First-principles data

With Boltzmann equation in r2SCAN+rVV10, we obtain for Ba4OBr6 (P6_3mc) (temperature: 300) an average κ_lat (r2SCAN+vdW, 300 K) of 0.72 W/m-K, a smallest eigenvalue of the κL tensor at 300 K (r2SCAN-BTE) of 0.69 W/m-K, a lattice thermal conductivity anisotropy ratio κ_max/κ_min at 300 K (BTE, r2SCAN) of 1.06, an average phonon linewidth-to-frequency ratio at 300 K from the Boltzmann transport equation with r2SCAN of 2.7 % and a wave-like tunneling fraction of the lattice thermal conductivity at 300 K from the Boltzmann transport equation with r2SCAN of 23 %.
With Boltzmann equation in r2SCAN+rVV10, we obtain for RbLaSe2 (R-3m) (temperature: 300) an average κ_lat (r2SCAN+vdW, 300 K) of 3.10 W/m-K, a smallest eigenvalue of the κL tensor at 300 K (r2SCAN-BTE) of 1.92 W/m-K, a lattice thermal conductivity anisotropy ratio κ_max/κ_min at 300 K (BTE, r2SCAN) of 1.93, an average phonon linewidth-to-frequency ratio at 300 K from the Boltzmann transport equation with r2SCAN of 1.3 % and a wave-like tunneling fraction of the lattice thermal conductivity at 300 K from the Boltzmann transport equation with r2SCAN of 2 %.
Calculations on LiScTe2 (P-3m1) with Boltzmann equation in r2SCAN+rVV10 yield an average κ_lat (r2SCAN+vdW, 300 K) of 2.70 W/m-K.
Calculations on barium tritelluride (BaTe3) (P-42_1m) (temperature: 300) with Boltzmann equation in r2SCAN+rVV10 yield an average κ_lat (r2SCAN+vdW, 300 K) of 0.84 W/m-K.
Calculations on inverse perovskite Sr3SbN with Boltzmann equation in r2SCAN+rVV10 yield an average κ_lat (r2SCAN+vdW, 300 K) of 2.75 W/m-K, a smallest eigenvalue of the κL tensor at 300 K (r2SCAN-BTE) of 2.75 W/m-K, a wave-like tunneling fraction of the lattice thermal conductivity at 300 K from the Boltzmann transport equation with r2SCAN of 7 %, an average phonon linewidth-to-frequency ratio at 300 K from the Boltzmann transport equation with r2SCAN of 3.5 % and a lattice thermal conductivity anisotropy ratio κ_max/κ_min at 300 K (BTE, r2SCAN) of 1.00.
With Boltzmann equation in r2SCAN+rVV10, we obtain for Ba2OBr2 (Ibam) (temperature: 300) an average κ_lat (r2SCAN+vdW, 300 K) of 1.16 W/m-K, a smallest eigenvalue of the κL tensor at 300 K (r2SCAN-BTE) of 0.74 W/m-K, a lattice thermal conductivity anisotropy ratio κ_max/κ_min at 300 K (BTE, r2SCAN) of 2.38, an average phonon linewidth-to-frequency ratio at 300 K from the Boltzmann transport equation with r2SCAN of 3.4 % and a wave-like tunneling fraction of the lattice thermal conductivity at 300 K from the Boltzmann transport equation with r2SCAN of 12 %.
With Boltzmann equation in r2SCAN+rVV10, we obtain for ordered AcBr2.5Cl0.5 (Amm2) (temperature: 300) an average κ_lat (r2SCAN+vdW, 300 K) of 1.28 W/m-K.
With Boltzmann equation in r2SCAN+rVV10, we obtain for barium dibromide (BaBr2) (Amm2) (temperature: 300) an average κ_lat (r2SCAN+vdW, 300 K) of 0.50 W/m-K, a smallest eigenvalue of the κL tensor at 300 K (r2SCAN-BTE) of 0.46 W/m-K, a lattice thermal conductivity anisotropy ratio κ_max/κ_min at 300 K (BTE, r2SCAN) of 1.15, an average phonon linewidth-to-frequency ratio at 300 K from the Boltzmann transport equation with r2SCAN of 5.3 % and a wave-like tunneling fraction of the lattice thermal conductivity at 300 K from the Boltzmann transport equation with r2SCAN of 45 %.
With Boltzmann equation in r2SCAN+rVV10, we obtain for SrMg2Sb2 (P-3m1) an average κ_lat (r2SCAN+vdW, 300 K) of 8.11 W/m-K.
With Boltzmann equation in r2SCAN+rVV10, we obtain for potassium bromide (KBr) (Pm-3m) (temperature: 300) an average κ_lat (r2SCAN+vdW, 300 K) of 1.48 W/m-K. When KBr (Fm-3m) is measured, the thermal conductivity is 3.4 W/(m K) (300 K).